First-principles data

[GGA-PBEsol] AlScIn2N4 [I-4m2]: theoretical Eg (direct) = 1.258 eV
[HSE] zinc-blende LiI [F-43m]: theoretical Eg (direct) = 5.503 eV [measured: LiI (Fm-3m): optical gap 5.94 eV (lowest exciton peak)]
[GW (G0W0 from PBE)] rock-salt lead sulfide, under biaxial strain of +1.5% in the (111) plane: theoretical Eg (direct) = 0.789 eV [measured: unstrained PbS (rocksalt, Fm-3m): smallest direct gap 0.41 eV (300 K)]
[GGA-PBEsol] epsilon-iron monosilicide [P213, #198], 4 GPa (remark: doubtful: the gap is so narrow that the bands may be crossed or inverted): theoretical Eg (direct) = 0.152 eV [measured: FeSi (cubic FeSi (B20), P213) at ambient pressure: smallest direct gap 0.07 eV (single crystal, 7 K, spectroscopic ellipsometry)]
[GW (G0W0 from PBE)] InAl2N3 [P-3m1]: theoretical Eg (direct) = 4.080 eV
[HSE06@PBE] wurtzite cadmium selenide, under biaxial strain of -3% in the (0001) plane: theoretical Eg (direct) = 1.361 eV [measured: unstrained CdSe (P63mc): band gap 1.74 eV (300 K)]
[GGA-PBEsol] cesium hexachloroplumbate(IV) [Fm-3m, #225], under biaxial strain of +1.2% in the (001) plane: theoretical Eg (direct) = 1.328 eV
[GGA-PBEsol] 3R-silver indium oxide, under biaxial strain of +1% in the (0001) plane: theoretical Eg (direct) = 1.029 eV [measured: unstrained AgInO2 (3-layer polytype, R-3m): smallest direct gap 3.0 eV (powder, diffuse reflectance)]
[WC] B3N2As [I-4m2, #119]: theoretical Eg (direct) = 0.912 eV
[HSE06@PBE] K2MgC2O6 [R-3m, #166]: theoretical Eg (direct) = 6.239 eV
[HSE06@PBE] antifluorite lithium sulfide [Fm-3m, #225], under biaxial strain of -1.5% in the (110) plane: theoretical Eg (direct) = 5.506 eV
[HSE06@PBE] 2H-zinc sulfide, under biaxial strain of -1% in the (11-20) plane: theoretical Eg (direct) = 3.534 eV [measured: unstrained ZnS (2H, P63mc): band gap 3.91 eV (2 K, gap at Gamma)]
[GW (G0W0 from PBE)] zinc-blende gallium phosphide [F-43m, #216], 2 GPa: theoretical Eg (direct) = 3.001 eV [measured: GaP (zincblende, F-43m) at ambient pressure: smallest direct gap 2.89 eV (0 K)]
[TPSS] In2AlN3 [P-3m1], +1.5% shear strain between [0001] and [11-20]: theoretical Eg (direct) = 1.203 eV
[GW (G0W0 from PBE)] B1 strontium sulfide, +4.5% shear, axes [001] and [110]: theoretical Eg (direct) = 4.297 eV [measured: unstrained SrS (NaCl structure, Fm-3m): smallest direct gap 4.83 eV (2 K, at X)]
[GW (G0W0 from PBEsol)] InGaN2 [R3m, #160]: theoretical Eg (direct) = 0.866 eV [measured: In0.5Ga0.5N (alloy, wurtzite, P63mc): band gap 1.75 eV (film, 295 K, optical absorption)]
[HSE] B2NAs [P-4m2], +2% biaxial strain in the (001) plane: theoretical Eg (direct) = 0.839 eV
[HSE] rock-salt sodium bromide [Fm-3m, #225], 1.5 GPa: theoretical Eg (direct) = 5.504 eV [measured: NaBr (Fm-3m) at ambient pressure: band gap 7.1 eV]
[HSE] SiGe [P-3m1, #164], +3% (0001) biaxial strain, out-of-plane dimension fixed: theoretical Eg (direct) = 0.279 eV
[PBE0@PBE] NaTlO2 [R-3m, #166], 4.5 GPa: theoretical Eg (direct) = 2.723 eV
[HSE] 2H-LiNbS2 [P63/mmc, #194]: theoretical Eg (direct) = 2.242 eV
[GW (G0W0 from PBE)] rock-salt TlCl [Fm-3m]: theoretical Eg (direct) = 3.457 eV [measured: TlCl (Pm-3m): smallest direct gap 3.42 eV]
[GGA-PBE] cubic strontium fluoride [Fm-3m, #225]: theoretical Eg (direct) = 6.883 eV
[GW (G0W0 from PBE)] antifluorite Na2S [Fm-3m]: theoretical Eg (direct) = 4.265 eV